crystal; symmetry; case; theory; result; experiment
CoTaN2; #194; -; r2SCAN meta-GGA; magnetic moment 0.5 μB/atom; -
LaBi(BO3)2; Pc; -; DFT (PBE); volume 13 Å3/atom; -
(Se2S6)(I2); #15; -; r²SCAN+D3; mass density 3.15 g/cm3; -
Mn4CuAl3; #139; -; r2SCAN meta-GGA; "mass density 5.64 g/cm3; cohesion energy 3.66 eV/atom; DOS at E_F 0.565 per eV per atom"; -
vanadium(V) oxide (V2O5); #12; element: Li; r²SCAN+rVV10; "V_avg for Li intercalation 3.82 V; interstitial lithium storage capacity 72 mAh/g"; -
Zr3O4TeS; #99; -; r²SCAN+rVV10; E_f -3.0 eV/atom; -
ZrRuGe; #46; -; DFT (PBE); E_f -0.8 eV/atom; -
calcium hafnate (CaHfO3); #62; -; r²SCAN+rVV10; "mass density 7.72 g/cm3; decomposition energy (negative if stable) 143 meV atom⁻¹; cohesion energy 7.06 eV/atom"; -
ordered CoSb1.25As0.75; #1; -; r2SCAN meta-GGA; magnetic moment 0.0 μB/atom; -
CdCO3; Pnma; -; r2SCAN meta-GGA; volume 11 Å3/atom; CdCO3 (R-3c): volume = 11.39 Å³/atom (diffraction)
K2AgSb; #63; -; r²SCAN+rVV10; E_f -0.5 eV/atom; -
K2CaMgSb2; #72; -; DFT (PBE); "mass density 2.96 g/cm3; decomposition energy (negative if stable) 7 meV atom⁻¹; cohesion energy 2.45 eV/atom"; -
BaIrAsH; #129; -; r2SCAN meta-GGA; magnetic moment 0.0 μB/atom; -
Ba(NH2)2; I41/amd; -; r2SCAN meta-GGA; calculated bandgap energy 2.5 eV; -
Ti4Ni2Tl; #139; -; r²SCAN+rVV10; "K 133 GPa; shear elastic modulus 55 GPa; E-modulus 144 GPa"; -
Ag2Ta4O11; #5; -; r2SCAN meta-GGA; E_f -2.6 eV/atom; -